Simulation summary

When Hg2 Mo2 O7 (P-1) is calculated with r²SCAN, the volume is 18.0 Å³ per atom.
We ran r2SCAN+rVV10 on B2 K1 O6 P1 (Pna2$_{1}$) and found that its density is 2.39 g/cm³, its energy above competing phases is 54 meV/atom and its cohesive energy is 5.93 eV/atom.
When KI (Cmcm) is calculated with G0W0 from r2SCAN (with r2SCAN's spin-orbit coupling added), the calculated least direct gap by G0W0 with spin-orbit coupling is 5.98 eV and the calculated excess of the least direct gap over the band gap by G0W0 with spin-orbit coupling is 0.07 eV.
When Co1 N3 Th2 (Immm) is calculated with r²SCAN, the volume is 14.1 Å³ per atom.
We ran r2SCAN+rVV10 on Bi3O2SCl3 (P4mm) (gap: HSE06, wavelength: 589, thickness: 500) and found that its calculated Kane energy of the transition across the least direct gap is 1.93 eV.
We ran rev-vdW-DF2 on Cl3 Lu1 (C2/m) and found that its volume is 28.6 Å³ per atom.
We ran r2SCAN+rVV10 on Pb1 Sb2 Te4 (R-3m) and found that its static dielectric constant is 156.7.
We ran r2SCAN+rVV10 on B2 C2 La1 (P4/mbm) and found that its highest plasma frequency of any direction is 5.20 eV and its difference between the highest and the lowest plasma frequency is 1.55 eV.
We ran r2SCAN with independent particles and HSE06's gap, at long wavelengths on B2 Cl1 K3 O10 Si3 (P1) (gap: HSE06, wavelength: 589, thickness: 500) and found that its long-wave refractive index by independent particles is 1.58 and its long-wave birefringence by independent particles is 0.014.
We ran r²SCAN on B2 Hf1 Mo1 (Amm2) and found that its resistivity at 300 K of a square wire 8 nm wide in r2SCAN is 35.8 μΩ cm.
When PbMoO4 (I41/amd) is calculated with an optimally tuned hybrid (PBE-based, with a spin-orbit correction), the calculated excess of the least direct gap over the band gap, by the optimally tuned hybrid is 0.00 eV.
We ran r2SCAN+rVV10 on C1 O1 Ti2 (R-3m) and found that its net magnetic moment is 0.00 μB per atom.
We ran PBEsol, at 300 K with vibrations on NaCl-type HoAs and found that its volume at 300 K with vibrations by PBEsol is 23.43 Å³ per atom. Experiment gives it a volume of 24.02 Å³/atom (diffraction).
We ran r2SCAN+rVV10 on Ga1 N1 Th1 (P4/nmm) and found that its largest atomic moment is 0.15 μB, its magnetisation is 0.00 T, its size of the spin polarisation at Fermi level is 0.0 % and its lead of parallel spins over the best other order is -30 meV per magnetic atom.
We ran rev-vdW-DF2 on Cl6 I2 Sn1 (Imm2) and found that its volume is 38.3 Å³ per atom.
When Cu1 Rb2 S4 Ta1 (Fddd) (temperature: 300, bands: hse06, carriers: holes, doping: 19) is calculated with strained cells' stresses (r2SCAN), the longitudinal modulus, as AMSET was given it is 32 GPa.
When Ca1 Cs2 I4 (I4/mmm) is calculated with r2SCAN+rVV10, the formation energy is -1.81 eV per atom.
We ran HSE on O5 Tl4 W1 (P-1) and found that its formation energy is -1.22 eV per atom.
When AlAsO4 (P3121) is calculated with r2SCAN+D4, the volume is 13.4 Å³ per atom. When it is measured, the volume is 13.66 Å³/atom (diffraction).
We ran r²SCAN on Hf1 Os2 P2 (P-3m1) and found that its density is 13.08 g/cm³, its energy above competing phases is 138 meV/atom, its cohesive energy is 6.49 eV/atom and its states at Fermi level is 0.47 per eV per atom.
We ran r²SCAN on Li1 N2 Ta1 (R-3m) and found that its density is 8.61 g/cm³, its energy above competing phases is 47 meV/atom and its cohesive energy is 6.01 eV/atom.
We ran r²SCAN on Al1 Co1 O8 V2 (Cm) and found that its formation energy is -2.42 eV per atom.
When O4 Pt1 Rh1 (Cmmm) is calculated with r²SCAN, the volume is 10.6 Å³ per atom.
When Ga1 La3 O6 (Cmc2$_{1}$) is calculated with HSE, the static dielectric constant is 17.2.